* CrF3 (R-3c): r²SCAN+U density 3.90 g/cm³, energy above competing phases -209 meV/atom [lab value: density 3.8 g/cm³ (rhombohedral)]
* CaVHSiO4 (C2/c): r²SCAN+U bulk modulus 114 GPa
* Ti5Si3 (I4/mcm): r²SCAN bulk modulus 141 GPa [lab value: Ti5Si3 (P63/mcm): bulk modulus 140 GPa (single crystal, Hill average of elastic constants measured by resonance)]
* InTiF4 (C2/c): r²SCAN+U (remark: the magnetic order is undecided) net moment 0.2 μB per atom
* WSe3 (P1): r²SCAN+rVV10 density 7.71 g/cm³, energy above competing phases 18 meV/atom, cohesive energy 4.57 eV/atom
* Cr2ZrGeS6 (Fdd2): r²SCAN+rVV10 shear modulus 42 GPa, Young's modulus 102 GPa
* Pd7In (Fm-3m): r²SCAN energy of formation -0.2 eV per atom
* Al2B5 (P-3m1): r²SCAN volume 9 Å³ per atom
* Ti2NiGe2 (P2_1/m): r²SCAN volume 15 Å³ per atom
* LaNi3Au2 (P6/mmm): PBEsol density 11.91 g/cm³, energy above competing phases 53 meV/atom, states at Fermi level 0.75 per eV per atom
* NiMoN2 (P63/mmc): r²SCAN shear modulus 157 GPa, Young's modulus 398 GPa
* MoRh8 (P-6m2): r²SCAN shear modulus 121 GPa, Young's modulus 319 GPa
* AlHfVO6 (Pnc2): r²SCAN density 6.64 g/cm³, energy above competing phases 48 meV/atom, cohesive energy 6.64 eV/atom
* GaSi2Sb (P-421m): r²SCAN+rVV10 energy of formation 0.0 eV per atom
* KCuTe (P63/mmc): r²SCAN volume 29 Å³ per atom [lab value: volume 28.57 Å³/atom (diffraction)]
* WCuSi2 (C2/m): r²SCAN volume 13 Å³ per atom